DFT (PBEsol) run on Cu3Au-type NbIr3 finished: K0 = 349 GPa
DFT (PBEsol) run on trigonal HfSiC2 (space group P3m1, No. 156) finished: electron band mass = 0.34 m₀
PET-OMAD-S (machine-learned potential) run on rhombohedral TaTi2B6 (space group R-3m, No. 166) finished: S-wave velocity of the polycrystalline material = 5.673 km/s, elastic Debye temperature θD = 904.7 K
DFT-LDA run on GaAl2P3 (space group I-4m2), -0.8% uniaxial strain along [001] finished: calculated electronic band gap = 1.39 eV
PET-MAD-S 1.6 (machine-learned potential) run on hexagonal TiRhAl2 (space group P-6m2, No. 187) finished: lowest zone-centre optic mode frequency (negative when imaginary) = 120.8 cm^-1
PET-OMAD-S (machine-learned potential) run on tetragonal AgGaTe2 (silver gallium ditelluride) (space group I-42d, No. 122) finished: Voigt–Reuss–Hill shear modulus = 17.35 GPa, Young's modulus E in the Hill approximation = 46.23 GPa, elastic constant C11 = 61.86 GPa, elastic constant C12 = 39.34 GPa, elastic constant C13 = 38.42 GPa, elastic constant C33 = 57.93 GPa
MACE-MPA-0 (machine-learned potential) run on Ga (space group Cmce), at 20 GPa (remark: doubtful: it relaxed to a cell whose proportions differ from the given one's by over 8%; without LO-TO splitting) finished: maximum zone-center phonon frequency (no LO-TO splitting) = 316 cm^-1; vs lab value: Ga (Cmce) at ambient pressure: highest zone-centre phonon = 246 cm⁻¹ (Raman scattering)
r2SCAN meta-GGA run on wurtzite ZnS (space group P63mc), -3% biaxial strain in the (0001) plane finished: hole effective mass mh* harmonically averaged over directions = 0.479 m₀, energy difference ΔE with respect to the unstrained lattice = 18.92 meV per atom, mean in-plane stress (negative in compression) = -5.133 GPa; vs lab value: unstrained ZnS (P63mc): hole mass = 1.4 m_e (along c, top)